PW91 gives BaSrRu2O6 [Imm2] a magnetic moment of 0.4 Bohr magnetons per atom.

r2SCAN predicts that Li2PdO2 [C2/c] has an average DOS within approximately ±0.4 eV of the Fermi level of 0.418 states/eV per atom.

Experimentally, unstrained SnS (orthorhombic alpha, Pnma) has a smallest direct gap of 1.5 eV. HSE06 predicts that SnS [Pnma] (in the SnSe lattice) has a calculated minimum direct energy gap of 2.012 eV.

LDA gives YLiSi [P-62m] (-3.6% biaxial strain parallel to (0001)) (remark: doubtful) an average DOS within approximately ±0.2 eV of the Fermi level of 0.118 states/eV per atom.

PET-OMat-S (machine-learned potential) gives Ta2VOs [Fm-3m] a volume per atom of 16 A^3/atom.

PBEsol predicts that TiGeSi2O8 [P3m1] (in the ZrGeSi2O8 lattice) has a calculated VBM–CBM gap of 4.0 eV.

rigid-ion Morse (force field) predicts that TiSnSi2O8 [P3] has a volume per atom of 20 A^3/atom.

rigid-ion Morse (force field) predicts that Mg4Zn3O7 [R3m] (+0.5% biaxial strain in the (0001) plane) has a volume per atom of 9 A^3/atom.

PBE predicts that ScGaN2 [R-3m] (in the ScInN2 lattice) has a calculated minimum direct energy gap of 1.796 eV.

SevenNet-0 (machine-learned potential) predicts that YScGa2O6 [P21/c] (-1% biaxial strain in the (001) plane) has a strain energy of 1.798 meV atom⁻¹ and an average in-plane stress (σxx + σyy)/2 (tensile > 0) of -2.363 GPa.

PW91 predicts that Cu2InScO4 [P2/m] has a volume per atom of 14 A^3/atom.

RPBE+D3 predicts that Hg2AsBr [P3m1] (in the Cd2AsBr lattice) has a calculated VBM–CBM gap of 0.0 eV.